Simulation summary

| Formula | Space group | Case | observed | Functional | Remark | Result |
|---|---|---|---|---|---|---|
| La5NiSb3O16 | P-1 | - | - | r²SCAN | - | maximum local spin moment 1.680 μ_B |
| PbZrSi2O8 | Pmmm | under an applied pressure of 5 GPa | - | PBE | - | lattice constant a 3.004 Å; cell length b 6.517 Å; cell length c 6.645 Å; D_calc 6.161 g/cm³; avg. NN distance r_NN 1.899 Å; min. Pb–1NN distance 2.028 Å |
| B2 AlCo | Pm-3m | +2% biaxial strain in (001), no Poisson relaxation | - | PBEsol | - | near-Fermi-level density of states (DOS, window half-width ≈ 0.2 eV) 0.461 states/eV per atom; average band velocity magnitude at E_F 2.722 10⁵ m/s; strain energy per atom 12.08 meV/atom; average in-plane stress (σ_xx + σ_yy)/2 (tensile > 0) 7.978 GPa |
| tetradymite-type Sb2SeTe2 | R-3m | +2.25% axial strain in the [11-20] direction | unstrained Sb2SeTe2 (rhombohedral tetradymite-type, R-3m): highest zone-centre phonon = 168 cm⁻¹ (300 K, polarised micro-Raman) | PBE+D4 | without LO-TO splitting | maximum zone-center phonon frequency (no LO-TO splitting) 178 cm-1 |